Computed values

Experiment gives KBr (Fm-3m) a volume of 35.69 Å³/atom (diffraction). We ran SevenNet-0+D3(BJ) (machine-learned potential) on rock-salt KBr (Fm-3m, No. 225) and found that its volume is 35 Å³/atom.
When Fe2NiNO (I4mm, No. 107) (under biaxial strain of -1.6% in the (100) plane) is calculated with SevenNet-0 (machine-learned potential), the volume is 9 Å³/atom.
We ran PBEsol on FePb2TaO6 (iron lead tantalum oxide) (Fm-3m, No. 225) (under biaxial strain of +1% in the (111) plane) and found that its volume is 13 Å³/atom.
We ran GFN1-xTB (tight binding) on AlB3N4 (R3m) (at 1.5 GPa) and found that its volume is 7 Å³/atom.
When unstrained GeO2 (P3121) is measured, the volume is 13.54 Å³/atom (298 K, diffraction). When hexagonal GeO2 (under biaxial strain of +1% in the (0001) plane) is calculated with PBEsol, the volume is 14 Å³/atom.
When SnSSe (P3m1, No. 156) (under biaxial strain of -1.6% in the (0001) plane) is calculated with SevenNet-0+D3(BJ) (machine-learned potential), the volume is 23 Å³/atom.
When La2Ni8GaCu intermetallic (P-6m2, No. 187) is calculated with r2SCAN, the volume is 14 Å³/atom.
Experimentally, TlAlO2 (R-3m) has a volume of 14.90 Å³/atom (diffraction). We ran r2SCAN on TlAlO2 (thallium aluminum oxide) (Fd-3m, No. 227) and found that its volume is 16 Å³/atom.
We ran LDA on Li2AuAgSn2 intermetallic (P-6m2, No. 187) (under biaxial strain of +1% in the (0001) plane) and found that its volume is 19 Å³/atom.
When Cr2F5 (C2/c) is measured, the volume is 12.85 Å³/atom (diffraction). We ran LDA on Cr2F5 (C2/c) and found that its volume is 12 Å³/atom.
When Ag3Zn3Ge2 (silver zinc germanide) (Pmm2, No. 25) (under biaxial strain of +1.6% in the (001) plane) is calculated with r2SCAN, the volume is 17 Å³/atom.
When MgHgSeTe (P3m1, No. 156) is calculated with MACE-MPA-0 (machine-learned potential), the volume is 33 Å³/atom.
When RuNiSi4 (ruthenium nickel silicide) (R-3m, No. 166) (under an applied pressure of 6 GPa) is calculated with PBE, the volume is 14 Å³/atom.
We ran r2SCAN on Sn4Ge9Si3 (P3m1, No. 156) and found that its volume is 25 Å³/atom.
In the lab, In2Te3 (F-43m) shows a volume of 35.18 Å³/atom (diffraction). We ran PBE+D3(BJ) on In2Te3 (indium telluride) (Imm2, No. 44) and found that its volume is 35 Å³/atom.
When Mo2S3Se (P3m1, No. 156) (under biaxial strain of +1.5% in the (0001) plane) is calculated with GFN1-xTB (tight binding) (remark: doubtful: it relaxed to a cell whose proportions differ from the given one's by over 8%), the volume is 19 Å³/atom.